DFT results

[PBE] rhombohedral C1 Ge1 Si1 Sn1 (R3m, rhombohedral), (11-20) facet, 7.5 Å film: ionization potential = 4.48 eV
[PBE] WSTe (P63mc), sheet, 2 layers (remark: doubtful): ionization potential = 3.02 eV
[PBEsol] Ag2AlGaS4 (I-4), neutral Ga vacancy, 32-atom cell (remark: doubtful): net spin moment of the cell = 0.271 μB, largest spin moment on one atom = 0.022 μB
[PBEsol] orthorhombic Ag1 Br2 Cl3 Li2 Na2 (Imm2, orthorhombic): energy of formation = -1.48 eV per atom
[LDA] monoclinic Mo1 S3 Se3 W2 (Cm, monoclinic), ultrathin sheet, 1 layer (remark: doubtful): ionization potential = 5.95 eV
[LDA] orthorhombic Ge1 Se2 Sn1 (Pmc2₁, orthorhombic), ultrathin sheet, 1 layer: mean electron mass = 0.23 electron masses
[r2SCAN] rhombohedral F3 In1 (R-3c, rhombohedral): lattice constant a = 5.248 Å, lattice constant c = 14.70 Å [observed: a = 5.41, c = 14.377 Å (diffraction)]
[PBE] rhombohedral Al2 As1 P1 (R3m, rhombohedral), (11-20) facet, 7.9 Å film (remark: doubtful: it includes the strain energy of another functional's geometry): surface energy = 0.80 J/m²
[PBE] MnP-type MoAs, (100) facet, 9.1 Å film: surface energy = 1.98 J/m²
[PBE+D3(BJ)] trigonal In4 S1 Se3 (P3m1, trigonal), neutral vacancy on the indium sublattice (V_In) (site 1 of 4), 32-atom cell (remark: doubtful: the moment doesn't fit the electron count, so bands are partly filled on this k-mesh): net spin moment of the cell = 0.505 μB, largest spin moment on one atom = 0.036 μB
[LDA] orthorhombic Ge1 O8 Ti3 (Imm2, orthorhombic): mean distance from Ge to its 4 nearest neighbours = 1.857 Å
[r2SCAN0+D4] rhombohedral Al2 Ga1 In2 P5 (R3m, rhombohedral), (11-20) facet, 6.0 Å film: electron affinity = 4.30 eV
[PBEsol] ilmenite-type ZnSnO₃, (0001) facet, 4.7 Å film: theoretical smallest direct gap = 2.533 eV [observed: bulk ZnSnO3 (R-3): optical gap 3.7 eV (at an unstated temperature, by optical absorption)]
[HSE06+D3(BJ)] trigonal Cd2 Se1 Te1 (P3m1, trigonal), (11-20) facet, 8.8 Å film: theoretical band gap = 2.48 eV
[HSE06@PBE] Al1 N1, (11-20) facet, 7.8 Å film: electron affinity = 2.62 eV [observed: Al1 N1 (wurtzite, P63mc): electron affinity 1.9 eV (298 K)]
[PBEsol] hexagonal-diamond Ge (P6₃/mmc, hexagonal), (0001) facet, 13.4 Å film, hydrogen-capped: theoretical band gap = 0.00 eV
[r2SCAN] tetragonal O4 Si1 Zr1 (I-4m2, tetragonal), (100) facet, 5.6 Å film: theoretical smallest direct gap = 3.799 eV
[revTPSS] fcc Ti, neutral single vacancy (V_Ti), 27-atom cell: density of states within about 0.4 eV of the Fermi level = 1.601 states/eV per atom
[PBEsol] trigonal Ge2 Sn1 (P-3m1, trigonal), neutral vacancy on the tin sublattice (V_Sn), 24-atom cell: density of states within about 0.4 eV of the Fermi level = 0.340 states/eV per atom
[MACE-MPA-0 (machine-learned potential)] trigonal Mg1 O6 Zn5 (P31m, trigonal): volume = 12.4 Å³ per atom
[PBE] bcc Hg, (001) facet, 5.7 Å film: surface energy = 0.08 J/m²
[PBE] rhombohedral Ag2 Br1 I1 (R3m, rhombohedral), (11-20) facet, 4.5 Å film (remark: doubtful: it includes the strain energy of another functional's geometry): surface energy = 0.05 J/m²
[PBEsol] monoclinic Al1 N2 Sc1 (Cm, monoclinic), (010) facet, 15.2 Å film: electron affinity = 1.60 eV
[PBEsol] tetragonal As1 Cd1 Pd5 (P4/mmm, tetragonal), neutral vacancy on the palladium sublattice (V_Pd) (12-fold site), 28-atom cell: density of states within about 0.4 eV of the Fermi level = 0.366 states/eV per atom